{"formula": "Ti2NbAl5", "sg": "P4/mmm, #123", "xc": "PET-OMAD-S (machine-learned potential)", "cell volume per atom [A^3/atom]": 16}
{"formula": "RbBi2", "sg": "Fd-3m, #227", "xc": "GGA-PBEsol", "cell volume per atom [A^3/atom]": 36}
{"formula": "ordered InP0.75Sb0.25", "sg": "P-43m, #215", "xc": "PET-OMAD-S (machine-learned potential)", "cell volume per atom [A^3/atom]": 28}
{"formula": "Ge3Si", "sg": "P-4m2", "xc": "SevenNet-l3i5 (machine-learned potential)", "cell volume per atom [A^3/atom]": 23}
{"formula": "SrMg2N2", "sg": "P-3m1, #164", "case": "+1.6% equibiaxial strain in (0001)", "xc": "GGA-PBEsol", "cell volume per atom [A^3/atom]": 15}
{"formula": "rhombohedral germanium monotelluride", "xc": "PET-OMAD-S (machine-learned potential)", "cell volume per atom [A^3/atom]": 26, "expt.": "GeTe (Fm-3m): volume = 27.16 Å³/atom (diffraction)"}
{"formula": "beta-trilithium antimonide", "case": "+1.6% equibiaxial strain in (001)", "xc": "CHGNet 0.3.0 (machine-learned potential)", "cell volume per atom [A^3/atom]": 17, "expt.": "unstrained Li3Sb (Fm-3m): volume = 17.75 Å³/atom (diffraction)"}
{"formula": "B1 lithium fluoride", "xc": "PBE+SOC", "cell volume per atom [A^3/atom]": 9, "expt.": "volume = 8.17 Å³/atom (diffraction)"}
{"formula": "hcp Sc", "sg": "P63/mmc", "xc": "GGA-PBEsol", "cell volume per atom [A^3/atom]": 24, "expt.": "volume = 25.00 Å³/atom (diffraction)"}
{"formula": "hcp ruthenium metal", "case": "at 3 gigapascals", "xc": "GFN1-xTB (tight binding)", "cell volume per atom [A^3/atom]": 14, "expt.": "Ru (P63/mmc) at ambient pressure: volume = 13.55 Å³/atom (diffraction)"}
{"formula": "CaZn2N2", "sg": "P-3m1, #164", "xc": "PET-MAD-S 1.6 (machine-learned potential)", "cell volume per atom [A^3/atom]": 12}
{"formula": "antifluorite diberyllium carbide", "case": "-3% equibiaxial strain in (001)", "xc": "GGA-PBEsol", "cell volume per atom [A^3/atom]": 6, "expt.": "unstrained Be2C (Fm-3m): volume = 6.77 Å³/atom (diffraction)"}
{"formula": "bcc potassium metal", "case": "at 2 gigapascals", "xc": "r²SCAN+rVV10", "cell volume per atom [A^3/atom]": 54, "expt.": "K (Im-3m) at ambient pressure: volume = 71.77 Å³/atom (66 K, diffraction)"}
{"formula": "α-elemental boron", "case": "-1% equibiaxial strain in (0001)", "xc": "GGA-PBEsol", "cell volume per atom [A^3/atom]": 7, "expt.": "unstrained B (R-3m): volume = 7.32 Å³/atom (diffraction)"}
{"formula": "3R-calcium disilicide", "sg": "R-3m, #166", "case": "-2.4% strain applied along the [1-100] axis", "xc": "GGA-PBEsol", "cell volume per atom [A^3/atom]": 22, "expt.": "unstrained CaSi2 (P-3m1): volume = 22.25 Å³/atom (diffraction)"}
{"formula": "beta-tin Si", "sg": "I41/amd", "xc": "GFN1-xTB (tight binding)", "cell volume per atom [A^3/atom]": 17, "expt.": "Si (Fd-3m): volume = 20.02 Å³/atom (298 K, diffraction)"}
{"formula": "Mg2ZnO3", "sg": "I4/mmm, #139", "case": "+0.75% equibiaxial strain in (001)", "xc": "PBE+D3(BJ)", "cell volume per atom [A^3/atom]": 10}
{"formula": "Nb2TaCN2", "sg": "P3m1", "xc": "r²SCAN", "cell volume per atom [A^3/atom]": 11}
{"formula": "CSiGe2", "sg": "P-4m2, #115", "xc": "GFN1-xTB (tight binding)", "cell volume per atom [A^3/atom]": 18}
{"formula": "purple gold (AuAl2)", "xc": "r²SCAN", "cell volume per atom [A^3/atom]": 18, "expt.": "volume = 18.00 Å³/atom (diffraction)"}
{"formula": "rock-salt indium(III) nitride", "sg": "Fm-3m, #225", "xc": "r²SCAN", "cell volume per atom [A^3/atom]": 13, "expt.": "InN (P63mc): volume = 15.39 Å³/atom (diffraction)"}
{"formula": "zinc-blende boron monophosphide", "case": "at 12 gigapascals", "xc": "PET-MAD-S 1.6 (machine-learned potential)", "cell volume per atom [A^3/atom]": 11, "expt.": "BP (F-43m) at ambient pressure: volume = 11.77 Å³/atom (diffraction)"}
{"formula": "AlB2-type magnesium diboride", "sg": "P6/mmm, #191", "case": "+1.6% strain applied along the [0001] axis", "xc": "GGA-PBEsol", "cell volume per atom [A^3/atom]": 10, "expt.": "unstrained MgB2 (P6/mmm): volume = 9.68 Å³/atom (diffraction)"}
{"formula": "NaCl-type thallous iodide", "xc": "LDA", "cell volume per atom [A^3/atom]": 39, "expt.": "TlI (Pm-3m): volume = 36.99 Å³/atom (diffraction)"}